Calculated properties

Task: estimate the HSE result for Mg3BePo4 [P-43m].
Answer: calculated VBM–CBM gap 1.79 eV

Task: estimate the HSE result for the (101) surface of iron indium sulfide (FeIn2S4) [I-42m] (9.9 Å film) (remark: doubtful).
Answer: calculated VBM–CBM gap 1.57 eV
As measured, bulk FeIn2S4 (alloy, Fd-3m) has a band gap of 1.38 eV (300 K, optical transmission).